Calculated properties

[MACE-MPA-0 (machine-learned potential)] Y2ScGaN4 (R3m): frequency of the lowest Γ-point optical mode (negative values denote imaginary frequencies) = 69.04 cm-1
[GGA-PBE] Cu9InSnSb (P4mm): density of states within about 0.4 eV of the Fermi energy = 0.300 states/eV per atom
[LDA] GeS, two-dimensional (2D) nanosheet, uniaxial strain of +2.4% in the sheet plane, transverse to the shortest primitive vector (remark: without LO-TO splitting): highest optical phonon frequency at Γ = 333 cm-1
[LDA] cubic BaTaO3 (No. 221) (remark: doubtful): density of states within about 0.2 eV of the Fermi energy = 0.222 states/eV per atom
[SevenNet-0 (machine-learned potential)] orthorhombic ordered NiGe0.5Si0.5 (No. 26): formation enthalpy = -0.40 eV atom⁻¹
[rev-vdW-DF2] ordered GeS0.5Se0.5, two-dimensional (2D) nanosheet, uniaxial strain εxx = +4%, x ∥ shortest lattice vector: calculated bandgap energy = 0.97 eV
[SevenNet-l3i5 (machine-learned potential)] tetragonal Sc2ZnSn (No. 123), fixed Sc2ZnPb cell (remark: without LO-TO splitting): highest optical phonon frequency at Γ = 135 cm-1
[LDA] rhombohedral CaZnO2 (No. 166): electron effective mass m* = 0.32 mₑ
[PET-OMat-S+D3(BJ) (machine-learned potential)] cubic K2AgTlF6 (No. 225): mean atomic volume = 18.5 Å³ per atom
[HSE06@PBE] trigonal InGa3Se3S (No. 156), (0001) plane strained biaxially by +2.4%: calculated lowest direct bandgap = 0.954 eV
[GGA-PBE] hexagonal Dy3MnAlS7 (No. 173): unit-cell parameter a = 9.500 Å, c lattice constant = 6.158 Å; vs measured: a = 9.61, c = 6.12 Å
[PBE0@PBE] monoclinic AlNbN2Br2 (No. 6), (100) plane strained biaxially by +1%: calculated lowest direct bandgap = 3.957 eV
[GGA-PBE] orthorhombic NaLiSb2Se4 (No. 25), under uniaxial strain of -1% in the [001] direction: mean atomic volume = 25.3 Å³ per atom
[AM05] rhombohedral ordered HfS1.75Se0.25 (No. 160): hole effective mass (harmonic mean over directions) = 0.483 mₑ
[GGA-PBEsol] TlNaI2 (P4/mmm): hole effective mass (harmonic mean over directions) = 0.567 mₑ
[r²SCAN] monoclinic SnSi5C3Ge3 (No. 6) (remark: doubtful: it includes the strain energy of another functional's geometry): formation enthalpy = 0.34 eV atom⁻¹
[GGA-PBE] C11b MoSi2, under uniaxial strain of +1.6% in the [110] direction: density of states within about 0.2 eV of the Fermi energy = 0.084 states/eV per atom, strain energy per atom = 4.315 meV/atom, uniaxial normal stress (compression negative) = 6.385 GPa
[GGA-PBEsol] rhombohedral Li2NbOsO6 (No. 146), (0001) plane strained biaxially by -0.8% (remark: doubtful): strain energy per atom = 0.845 meV/atom, avg. in-plane stress (+ = tension) = -1.657 GPa
[PET-OMAD-S (machine-learned potential)] monoclinic Li2HfO3 (No. 12), (001) plane strained biaxially by +3%: mean atomic volume = 11.0 Å³ per atom
[PET-OMat-S (machine-learned potential)] monoclinic ordered NiGe0.25Si0.75 (No. 6): B0 = 156 GPa
[r²SCAN] orthorhombic RhCu5Al6 (No. 47) (remark: doubtful: the k-mesh, or the interpolation on it, may be too coarse): unit-cell parameter a = 2.994 Å, lattice parameter b = 6.004 Å, c lattice constant = 8.655 Å
[LDA] monoclinic ordered Cd0.75Zn0.25Se (No. 6), at a pressure of 8 GPa: frequency of the lowest Γ-point optical mode (negative values denote imaginary frequencies) = -29.32 cm-1
[LDA] WMoSe4 (P-6m2), +2.4% biaxial strain in the (0001) plane: calculated bandgap energy = 0.67 eV; vs measured: Mo0.5W0.5Se2 (monolayer, P63/mmc): optical gap 1.63 eV (monolayer, 12 K, photoluminescence)
[GGA-PBEsol] MoSiC2 (P3m1), -1.5% biaxial strain in the (0001) plane: density of states within about 0.2 eV of the Fermi energy = 0.413 states/eV per atom